Computed values

Crystal  Symmetry  Case  experiment  Method  Remark  Result
CrWHfN₃  P3m1  -  -  GGA-PBEsol  not the ground state  density 12.72 g/cm³; mean distance to the nearest neighbour 2.119 Å; lattice constant a 3.052 Å; lattice constant c 7.385 Å; mean distance from the W site to its 6 nearest neighbours 2.168 Å
In₆AlN₅As₂  R3m  -  -  GGA-PBEsol  -  density 6.260 g/cm³; mean distance to the nearest neighbour 2.205 Å; lattice constant a 3.607 Å; lattice constant c 66.08 Å; mean distance from the N site to its 4 nearest neighbours 2.174 Å
L12 TiCo₃  -  -  a = 3.571 Å (diffraction)  GGA-PBEsol  -  density 8.394 g/cm³; mean distance to the nearest neighbour 2.505 Å; lattice constant a 3.542 Å; mean distance from the Ti site to its 12 nearest neighbours 2.505 Å
PbSnS₂  R-3m  -  PbSnS2 (teallite, Pnma): density = 6.567 g/cm³ (calculated from X-ray cell)  GGA-PBEsol  -  density 6.563 g/cm³; mean distance to the nearest neighbour 2.894 Å; lattice constant a 4.117 Å; lattice constant c 20.17 Å; mean distance from the S site to its 6 nearest neighbours 2.911 Å
GeO2  I41/amd  -  GeO2 (phase not stated): density = 4.228 g/cm³ (298 K)  GGA-PBE  -  density 5.330 g/cm³; mean distance to the nearest neighbour 1.892 Å; lattice constant a 3.765 Å; lattice constant c 9.200 Å; mean distance from the Ge site to its 6 nearest neighbours 1.915 Å
ZrTi₃N₄  Pm-3m  uniaxial [001] strain of -1%  -  GGA-PBEsol  -  density 6.040 g/cm³; mean distance to the nearest neighbour 2.137 Å; shortest distance from Ti to its first shell of neighbours 2.137 Å; longest distance from Ti to its first shell of neighbours 2.163 Å; mean transverse strain 0.223 %
romarchite (tin monoxide)  -  -  density = 6.446 g/cm³ (tetragonal), a = 3.79, c = 4.83 Å (romarchite)  rev-vdW-DF2  -  density 6.242 g/cm³; mean distance to the nearest neighbour 2.246 Å; lattice constant a 3.846 Å; lattice constant c 4.846 Å; mean distance from the Sn site to its 4 nearest neighbours 2.246 Å
Fe3TeO6  R-3  -  -  GGA-PBEsol  not the ground state  density 5.810 g/cm³; mean distance to the nearest neighbour 1.979 Å; lattice constant a 8.248 Å; lattice constant c 11.38 Å; mean distance from the Fe site to its 6 nearest neighbours 2.167 Å
PtAl  P3m1  -  PtAl (P213): density = 12.8 g/cm³ (X-ray)  GGA-PBE  -  density 11.90 g/cm³; mean distance to the nearest neighbour 2.580 Å; lattice constant a 2.955 Å; lattice constant c 16.39 Å; mean distance from the Pt site to its 12 nearest neighbours 2.819 Å
Zr₃SnO₈  I-42m  -  -  GGA-PBE  -  density 6.163 g/cm³; mean distance to the nearest neighbour 2.053 Å; lattice constant a 5.131 Å; lattice constant c 10.65 Å; mean distance from the Sn site to its 4 nearest neighbours 2.001 Å
WS3  Pm-3m  -  -  PBE+D3(BJ)  -  density 4.626 g/cm³; mean distance to the nearest neighbour 2.325 Å; lattice constant a 4.649 Å; shortest distance from W to another atom 2.325 Å
CoNiSi  F-43m  -  -  GGA-PBEsol  -  density 6.539 g/cm³; mean distance to the nearest neighbour 2.291 Å; lattice constant a 5.290 Å; mean distance from the Co site to its 4 nearest neighbours 2.291 Å
GeBi₂S₂Te₂  I-4m2  -  -  GGA-PBE  -  density 6.687 g/cm³; mean distance to the nearest neighbour 2.862 Å; lattice constant a 6.019 Å; lattice constant c 11.11 Å; mean distance from the Bi site to its 6 nearest neighbours 3.014 Å
CoNi₂RhAl₄  Pmmm  -  -  GGA-PBEsol  -  density 6.647 g/cm³; mean distance to the nearest neighbour 2.484 Å; lattice constant a 2.892 Å; lattice constant b 5.782 Å; lattice constant c 5.784 Å; mean distance from the Rh site to its 8 nearest neighbours 2.546 Å
KYBiTaO6  P4mm  -  -  GGA-PBE  -  density 5.856 g/cm³; mean distance to the nearest neighbour 2.166 Å; lattice constant a 4.018 Å; lattice constant c 10.78 Å; mean distance from the Y site to its 12 nearest neighbours 2.697 Å
TlNa2AgO2  I4mm  -  -  GGA-PBEsol  -  density 6.252 g/cm³; mean distance to the nearest neighbour 2.150 Å; lattice constant a 4.494 Å; lattice constant c 10.26 Å; mean distance from the Tl site to its first shell of neighbours 2.376 Å